DFT results

| Compound | Symmetry | System | lab value | Method | Remark | Result |
|---|---|---|---|---|---|---|
| Li2TaNbP2Cl2 | P-6m2 | - | - | PBE+D3(BJ) | - | density 5.345 g/cm³; mean nearest-neighbour (NN) spacing 2.470 Å; a 3.333 Å; c lattice constant 40.73 Å; mean distance between the phosphorus site and the 6 closest atoms 2.427 Å |
| L12 NbRu3 | Pm-3m, cubic | - | - | MACE-MPA-0 (machine-learned potential) | - | mean atomic volume 15.1 Å3/atom |
| WMoS2Se2 | Cm, monoclinic | under biaxial strain of -1% in the (100) plane | - | LDA | - | strain energy 3.122 meV atom⁻¹; mean biaxial stress (tension positive) -2.758 GPa |
| 10H-zinc sulfide | - | under biaxial strain of +1.6% in the (10-10) plane | unstrained ZnS (10-layer polytype, P63mc): volume 19.76 Å³/atom (diffraction) | PET-MAD-S 1.6 (machine-learned potential) | - | mean atomic volume 20.0 Å3/atom |
| Ruddlesden-Popper strontium orthostannate | I4/mmm, tetragonal | - | Sr2SnO4 (Cmce): optical gap 4.6 eV (roughly, at an unstated temperature, by optical absorption) | B3LYP | - | computed band gap 4.90 eV |
| hawleyite (cadmium sulfide) | - | under biaxial strain of -1% in the (001) plane | unstrained CdS (sphalerite, F-43m): band gap 2.42 eV (298 K) | HSE06 | - | computed minimum vertical band gap 1.825 eV |
| HfSi5N8 | Pm, monoclinic | - | - | GFN1-xTB (tight binding) | - | min. optical phonon freq. at Γ (imag. as negative) 51.58 cm⁻¹ |
| SrCdSi3 | I4mm, tetragonal | - | - | PET-MAD-S 1.6 (machine-learned potential) | without LO-TO splitting | ω_max(Γ) 338 cm⁻¹ |
| tungsten disulfide (WS2) | - | atomically thin sheet, isotropic in-plane strain of +2% | - | r²SCAN | - | strain energy 13.36 meV atom⁻¹; mean in-plane 2D stress (positive = tensile) 3.582 N/m |
| Mg3Zn2Cd3Se8 | Pm, monoclinic | - | - | rSCAN | - | directional harmonic mean hole mass ⟨1/m_h*⟩⁻¹ 0.412 m_0 |
| B1 hafnium nitride | - | - | - | LDA | - | density of electronic states g(E) within roughly 0.2 eV on either side of the Fermi level 0.302 states/eV per atom |
| CaCu2O2 | I41/amd | at 20 GPa | - | WC | - | computed band gap 0.91 eV |
| MgSiAs2O8 | Amm2, orthorhombic | uniaxial ε_[010] = +2%, ε_⊥ = 0 | - | HSE06@PBE | - | computed minimum vertical band gap 4.108 eV |
| Ga2Al3 | C2/m, monoclinic | under biaxial strain of -3.6% in the (001) plane | - | PET-MAD-S 1.6 (machine-learned potential) | - | strain energy 11.63 meV atom⁻¹; mean biaxial stress (tension positive) -3.377 GPa |
| 3R-gallium selenide | - | under biaxial strain of +1.6% in the (0001) plane | unstrained GaSe (P63/mmc): volume 24.24 Å³/atom (diffraction) | PBE+D3(BJ) | - | mean atomic volume 25.1 Å3/atom |
| niobium dioxide (NbO2) | - | atomically thin sheet, isotropic in-plane strain of -0.5% | - | optB88-vdW | - | strain energy 1.692 meV atom⁻¹; mean in-plane 2D stress (positive = tensile) -1.430 N/m |
| lead iron tantalate (Pb2FeTaO6) | P4/mmm, tetragonal | under biaxial strain of +0.8% in the (001) plane | - | PBEsol | not the ground state | mean atomic volume 12.6 Å3/atom |
| InGaAlAs3 | Cm, monoclinic | Cm configuration, 57% heteroatomic pairs | - | PBEsol | - | electron effective mass m* 0.05 m_0 |
| WVAs2Cl2 | P-6m2 | at 4 GPa | - | LDA | - | density of electronic states g(E) within roughly 0.2 eV on either side of the Fermi level 0.599 states/eV per atom |
| ZrTl | P4/nmm | - | - | r²SCAN | - | mean atomic volume 23.8 Å3/atom |
| Ta3VS10 | Pm, monoclinic | - | - | vdW-DF-C09 | - | enthalpy of formation -0.79 eV per atom |
| NaBiRu2O6 | P4/mmm, tetragonal | - | - | PBE | - | density of electronic states g(E) within roughly 0.2 eV on either side of the Fermi level 0.563 states/eV per atom |
| FeAl | Pm-3m | -0.8% biaxial strain in the (001) plane | - | PBE | without LO-TO splitting | ω_max(Γ) 353 cm⁻¹ |
| YInAlN3 | P2_1, monoclinic | +3.6% [100]/[010] shear strain | - | optB86b-vdW | - | computed minimum vertical band gap 2.220 eV |